With DFT (r2SCAN), we obtain for copper an average volume per atom of 12 Å^3/atom. In experiments on it, the volume is 11.81 Å³/atom (diffraction).

Calculations on AlB4N4P (R3m) with PET-OMat-S (machine-learned potential) yield a single-crystal elastic constant C44 of 151.4 GPa.

Calculations on ordered HgS0.2Te0.8 (R3m) with DFT (r2SCAN) yield a ρ of 7.633 g cm⁻³, a mean nearest-neighbour distance of 2.763 Å, a cell parameter a of 4.567 Å, a lattice constant c of 55.85 Å and an average distance from the Hg site to its 4 nearest neighbors of 2.798 Å.

With DFT (PBEsol), we obtain for VWMoSi6 (vanadium tungsten molybdenum silicide) (Fmm2) a density of states N(E) averaged over approximately EF ± 0.2 eV of 0.331 states/eV per atom.

Calculations on nickel(II) oxide (R-3m) (+1.5% uniaxial deformation along [11-20]) with PBE+U yield a net magnetization of 0.0 μB per atom.

With DFT (r2SCAN), we obtain for VWN2 (vanadium tungsten nitride) (Imm2) a density of states N(E) averaged over approximately EF ± 0.2 eV of 0.511 states/eV per atom and a Fermi-surface average of vF of 3.948 10⁵ m/s.

Calculations on a 2D form of VSnSe4 (vanadium tin selenide) (ΔL/L0 = +2% along the in-plane direction orthogonal to a shortest lattice vector, other dimensions clamped) with WC yield a workfunction of 5.7 eV.

Calculations on ordered TiS0.5Se1.5 (P3m1) with PBE+D3(BJ) yield an average volume per atom of 20 Å^3/atom.

Calculations on Fe4TiMnO8 (iron titanium manganese oxide) (Imm2) with PBE+U yield an enthalpy of formation of -2.1 eV per atom.

With DFT (PBEsol), we obtain for WC-type molybdenum mononitride (-1.5% (0001) biaxial strain) a cell parameter a of 2.803 Å, a lattice constant c of 2.855 Å, a ρ of 9.399 g cm⁻³, a mean nearest-neighbour distance of 2.158 Å, a shortest bond length from N to its first coordination sphere of 2.158 Å and a maximum first-shell N–neighbour separation r_max of 2.158 Å. Measurements on unstrained MoN (Bh (WC type), P-6m2) find a = 2.86, c = 2.8 Å. Measurements on unstrained MoN (hexagonal) find a density of 9.2 g/cm³ (298 K).

Calculations on In4PAs3 (Pmm2) (-1.2% biaxial strain in the (001) plane) with DFT (PBEsol) yield a calculated electronic band gap of 0.0 eV.

With DFT (PBE), we obtain for InCu3O2 (indium copper oxide) (Pmma) a bulk modulus K of 62 GPa.

With TPSS, we obtain for L12 CoPd3 a calculated electronic band gap of 0.0 eV.

Calculations on ordered Al1.5Ga1.5N2As (Amm2) (under 20 GPa pressure) with DFT (PBEsol) yield a maximum first-shell As–neighbour separation r_max of 2.394 Å and a (V − V0)/V0 of -14.76 %.

With DFT-LDA, we obtain for ScP2S4I (P4/mmm) (remark: doubtful: it includes the strain energy of another functional's geometry) an enthalpy of formation of -0.6 eV per atom.

Calculations on ordered Mg0.5Cd0.25Zn0.25O (P3m1) (+2% (11-20) biaxial strain) with GW (G0W0 from PBE) yield a calculated min. direct gap of 1.951 eV.

With SevenNet-l3i5 (machine-learned potential), we obtain for palladium (I4/mmm) an average volume per atom of 16 Å^3/atom. As measured, Pd (Fm-3m) has a volume of 14.71 Å³/atom (diffraction).

With HSEsol, we obtain for a 2D form of Ge2PBr an ionization potential (IP) of 5.8 eV.

With SevenNet-l3i5 (machine-learned potential), we obtain for rock salt indium antimonide (Fm-3m) an average volume per atom of 29 Å^3/atom. Measurements on InSb (F-43m) find a volume of 33.98 Å³/atom (diffraction).

With optB86b-vdW+U, we obtain for ordered Hf0.25Zr0.5Ti0.25O2 (P-4m2) (under 8 GPa pressure) a calculated electronic band gap of 2.7 eV.

With GW (G0W0 from PBE), we obtain for ordered YSc0.5In1.5N3 (C2) a calculated min. direct gap of 1.829 eV.

With SevenNet-0 (machine-learned potential), we obtain for Co3Pt2Ni3 (Pm) (+4.5% uniaxial strain along [010]) an average volume per atom of 12 Å^3/atom.

With DFT (PBEsol), we obtain for ScNbSiGe (Pmc2_1) (constrained to the ScVSiGe lattice) a density of states N(E) averaged over approximately EF ± 0.2 eV of 0.227 states/eV per atom.

Calculations on rhombohedral aluminum carbide (+3% (0001) biaxial strain) with LDA (VWN) yield a calculated electronic band gap of 1.3 eV. Measurements on unstrained Al4C3 (R-3m) find a band gap of 2.3 eV (single crystal, optical absorption).

With HSE06@PBE, we obtain for ordered Ga1.5Al0.5O3 (R3) (-3% (0001) biaxial strain) a calculated electronic band gap of 5.1 eV. Experimentally, Ga1.5Al0.5O3 (alloy, monoclinic beta, C2/m) has a band gap of 5.15 eV (film, XPS energy loss onset).

Calculations on Cu2HfWO6 (copper hafnium tungsten oxide) (R-3) with PET-MAD-S 1.6 (machine-learned potential) yield a bulk modulus K of 215 GPa.

With DFT (PBEsol), we obtain for CaBe2Ge2-type SrPd2Sb2 (constrained to the LaPd2Sb2 lattice) a density of states N(E) averaged over approximately EF ± 0.2 eV of 0.465 states/eV per atom.

With DFT (PBEsol), we obtain for K2NiF4-type Sr2ZrO4 (under biaxial strain of -4.5% in the (001) plane, other dimensions fixed) (remark: doubtful) an average electron effective mass of 0.47 m_e.

Calculations on NaBeSb (P63/mmc) (-0.8% biaxial strain in the (0001) plane) with DFT (PBEsol) (remark: without LO-TO splitting) yield a highest Γ-point phonon frequency of 552 cm-1.

Calculations on Ni2GeSi (Pmn21) (+2% uniaxial strain along [010]) with DFT (PBEsol) yield an average volume per atom of 13 Å^3/atom.

Calculations on trigonal K1.5Na0.5CrO4 (+3% uniaxial deformation along [0001]) with DFT (r2SCAN) yield an average volume per atom of 16 Å^3/atom. Experiment gives unstrained K1.5Na0.5CrO4 (P-3m1) a volume of 15.96 Å³/atom (diffraction).

Calculations on ordered HgSe0.5Te0.5 (P3m1) (constrained to the Cd2SeTe lattice) with AM05 yield a calculated electronic band gap of 0.0 eV.